First-principles data

Calculations on Lu3B2N3 (Cmmm) with r2SCAN, from the optical spectrum yield a plasma energy of the free electrons of 3.64 eV. With r2SCAN, from the optical spectrum, we obtain for LaOs2Si2 (I4/mmm) (wavelength: 633, thickness: 10) a plasma energy of the free electrons of 4.24 eV. With r2SCAN, from the optical spectrum, we obtain for Pt2AgGa (I4/mcm) a plasma energy of the free electrons of 3.00 eV. Calculations on PtBeSi (Pnma) with r2SCAN, from the optical spectrum yield a plasma energy of the free electrons of 4.43 eV. Calculations on CaMgCd2 (Fm-3m) with r2SCAN, from the optical spectrum yield a plasma energy of the free electrons of 6.13 eV. Calculations on SrPb2Sn (P4/mmm) (wavelength: 532, thickness: 10) with PBEsol, from the optical spectrum yield a plasma energy of the free electrons of 4.29 eV. With r2SCAN, from the optical spectrum, we obtain for Y3CSb (Pm-3m) a plasma energy of the free electrons of 4.49 eV. With PBEsol, from the optical spectrum, we obtain for LiSn2 (P4/mmm) (wavelength: 800, thickness: 10) a plasma energy of the free electrons of 8.32 eV. Calculations on CaGaAl (P-6m2) with r2SCAN, from the optical spectrum yield a plasma energy of the free electrons of 5.28 eV. Calculations on SrPbSb2 (P4/mmm) (wavelength: 532, thickness: 10) with PBEsol, from the optical spectrum yield a plasma energy of the free electrons of 6.21 eV. With r2SCAN+rVV10, from the optical spectrum, we obtain for NaBi (P4/mmm) a plasma energy of the free electrons of 7.66 eV. Calculations on Au2Ga2Te (I4/mmm) (wavelength: 633, thickness: 10) with PBEsol, from the optical spectrum yield a plasma energy of the free electrons of 7.06 eV. Calculations on SnSb2 (P-3m1) with r2SCAN, from the optical spectrum yield a plasma energy of the free electrons of 9.85 eV. With r2SCAN, from the optical spectrum, we obtain for KCuTe2 (P4/nmm) a plasma energy of the free electrons of 5.07 eV. Calculations on Ba2Cd (I4/mmm) (wavelength: 633, thickness: 10) with r2SCAN, from the optical spectrum yield a plasma energy of the free electrons of 3.49 eV. With PBEsol, from the optical spectrum, we obtain for BaPd2Al2 (P4/nmm) (wavelength: 532, thickness: 10) a plasma energy of the free electrons of 4.69 eV. With r2SCAN, from the optical spectrum, we obtain for IrPd6Pt9P2 (C2/m) a plasma energy of the free electrons of 2.75 eV. With r2SCAN, from the optical spectrum, we obtain for YTaB4 (P6/mmm) a plasma energy of the free electrons of 4.63 eV. With r2SCAN, from the optical spectrum, we obtain for Y3AsS2 (Immm) a plasma energy of the free electrons of 5.57 eV. With PBEsol, from the optical spectrum, we obtain for BaSn3Sb4 (Pm-3m) (wavelength: 800, thickness: 10) a plasma energy of the free electrons of 5.22 eV. With r2SCAN, from the optical spectrum, we obtain for CoPdO2 (P63/mmc) a plasma energy of the free electrons of 3.74 eV. Measurements on CoPdO2 (R-3m) find a plasma energy of 0.285 eV (along c, at room temperature, from a fit to reflectance spectra, on a single crystal). With r2SCAN+rVV10, from the optical spectrum, we obtain for In4Te5 (P-3m1) a plasma energy of the free electrons of 3.64 eV. Calculations on CsMo3S3 (P6_3/m) (wavelength: 633, thickness: 10) with r2SCAN+rVV10, from the optical spectrum yield a plasma energy of the free electrons of 1.77 eV. With r2SCAN+rVV10, from the optical spectrum, we obtain for NaCu4S4 (P-3m1) a plasma energy of the free electrons of 2.89 eV.